Ti₂Si₃C₅ (space group P3m1) by DFT-PBEsol (remark: doubtful) => CBM effective mass 0.91 m_0
Al₂Fe₂As₂O₉ (space group Pbam) by PBE+U => largest on-site spin moment 4.310 Bohr magnetons
Pt₃Cs₂S₂Se₂ (space group Fmm2), uniaxially strained by +3% along [100], zero transverse strain by DFT-PBEsol => computed E_g 1.4 eV
Ga₄InP₂Sb₃ (space group R3m) by DFT-PBE (remark: doubtful) => density of states N(E) averaged over approximately E_F ± 0.2 eV 0.030 states/eV per atom
HfTa2CN2 (space group P3m1) by PET-OMAD-S (machine-learned potential) => formation energy from the elements -1.2 eV/atom
cubic AlLaO₃ by DFT-PBE => bulk modulus K 193 GPa; vs lab value: AlLaO3 (rhombohedral perovskite, R-3c): bulk modulus = 177 GPa (XRD)
As2Sb2S3Te2Se, sheet by DFT-PBEsol => CBM effective mass 0.25 m_0
CuCd2ZnO4 (space group P3m1) by PET-OMat-S (machine-learned potential) => elastic tensor component C44 14.71 GPa, Poisson's ratio (Hill) 0.408, longitudinal sound velocity v_l (polycrystalline) 4.591 km s⁻¹, polycrystalline transverse sound velocity 1.809 km s⁻¹, elastic-constant Debye temperature T_D 250.7 K
Cu₂O (space group R-3m), +2.4% [1-100] uniaxial strain by PET-OMAD-S (machine-learned potential) => wavenumber of the lowest-lying optical phonon at the Brillouin zone centre (negative if imaginary) 90.13 cm^-1
Pb2GeSi (space group C222) by PET-MAD-S 1.6 (machine-learned potential) (remark: without LO-TO splitting) => highest Γ-point phonon frequency 209 cm^-1
Ni₄PdCoFe₂ (space group Pmmm), uniaxially strained by -2.25% along [010], zero transverse strain by DFT-PBEsol => nearest-neighbor distance averaged over all atoms 2.461 Å, minimum distance from Ni to its nearest neighbors 2.449 Å, distance from nickel to the furthest atom in its first coordination sphere 2.533 Å
NbAlPb₂O₆ (space group Pmm2), +1.5% equibiaxial strain in (001) by PET-MAD-S 1.6 (machine-learned potential) => strain energy 4.830 meV per atom, avg. in-plane stress (+ = tension) 4.191 GPa
HgS₂ (space group Pa-3) by DFT-PBEsol => average volume per atom 21 A^3/atom
SnZrS₄, isolated sheet by AM05 => CBM depth below vacuum 6.2 eV
NbVCSi (space group P4/mmm), on the lattice of NbTaCSi by DFT-PBEsol => computed E_g 0.0 eV
VFeO₄ (space group Cmcm), +2.25% shear, axes [010] and [001] by DFT-PBEsol => nearest-neighbor distance averaged over all atoms 1.750 Å, minimum distance from V to its nearest neighbors 1.676 Å, distance from vanadium to the furthest atom in its first coordination sphere 1.771 Å